compound	space group	system	functional	result	measured
NaNiF5	P212121	-	r2SCAN meta-GGA	G-modulus 16 GPa; elastic modulus (E) 42 GPa	-
TiV2O6	Pnnm	-	r2SCAN+U	largest atomic magnetic moment 0.81 Bohr magnetons; net magnetization 0.00 T; energy of the lowest non-ferromagnetic order relative to the ferromagnetic state -2 meV per magnetic atom	-
Pt6Sn2B	Fm-3m	-	r2SCAN meta-GGA	computed bandgap 0.00 eV	-
SrIn$_2$As$_2$	P6$_3$/mmc	-	r2SCAN meta-GGA	G-modulus 33 GPa; elastic modulus (E) 81 GPa	-
Zr2AlN	P63/mmc	spin-orbit: if heavy	r2SCAN meta-GGA	line resistivity at 8 nm linewidth and 300 K (square cross-section, r2SCAN with any spin-orbit coupling correction) 37.4 μΩ·cm	-
LiAl3Si6	Cmmm	-	r2SCAN meta-GGA	net spin moment 0.00 μB/atom	-
TlBiTeSe	R3m	-	HSE06+D3	computed bandgap 0.51 eV	-
CsBaP	Pbcn	-	HSE06 hybrid DFT	computed smallest direct gap 1.93 eV; computed band gap with SOC 1.94 eV	-
Ga$_2$GeSbAs(100) surface	Imm2	-	r2SCAN+rVV10	surface energy γ 0.85 J/m^2	-
GaAlO3	R3c	-	r2SCAN, without spin-orbit coupling, over all directions	average electron effective mass 0.36 m_0	-
gamma-manganese sulfide(11-20) surface	P6$_3$mc	-	r2SCAN+rVV10	surface energy γ 0.74 J/m^2	-
CaLa$_2$Bi$_2$HfO$_4$	Amm2	-	r2SCAN meta-GGA	reflectance contrast between polarisations at 633 nm 8 points; a* − b* 27	-
SbCl$_2$F	Pnma	-	HSE06+D3	computed smallest direct gap 4.62 eV; mass per unit volume 3.62 g/cm³; ΔE vs. competing phases 28 meV/atom	-
ordered Cs$_2$BeSn$_{0.5}$Ge$_{0.5}$Te$_4$	F222	-	HSE06 hybrid DFT	computed bandgap 1.73 eV	-
CsAlS$_2$	C2/c	-	r2SCAN meta-GGA	formation energy per atom -1.56 eV/atom	-
Fe$_2$Pd(101) surface	I4/mmm	-	r2SCAN meta-GGA	WF 4.17 eV	-
LiAlSiS4	I-4	-	r2SCAN meta-GGA	V/N 20.8 A^3/atom	-
RuAs$_4$	C2/c	-	HSE06 hybrid DFT	computed bandgap 0.89 eV	-
ilmenite-type TiSnO$_3$	R-3	-	r2SCAN+rVV10	mass per unit volume 4.69 g/cm³; ΔE vs. competing phases 27 meV/atom; cohesive energy 5.97 eV/atom	-
In$_2$WO$_6$	P321	-	r2SCAN with the gap of HSE06, with independent particles	imaginary part of the film's refractive index at 248 nm 0.85; Re(ñ) of the film at 248 nm 3.32	-
RbCo$_2$As$_2$	I4/mmm	-	r2SCAN meta-GGA	V/N 20.2 A^3/atom	-
CsBi$_3$Ge$_2$As$_6$O$_{24}$	P-3	-	r2SCAN meta-GGA	compression modulus 117 GPa	-
T12-silicon	-	-	r2SCANh	V/N 20.8 A^3/atom	Si (Fd-3m): volume 20.02 Å³/atom (diffraction)
ordered CsI$_{0.5}$Cl$_{2.5}$(001) surface	P2$_1$/m	-	r2SCAN meta-GGA	surface energy γ 0.11 J/m^2	-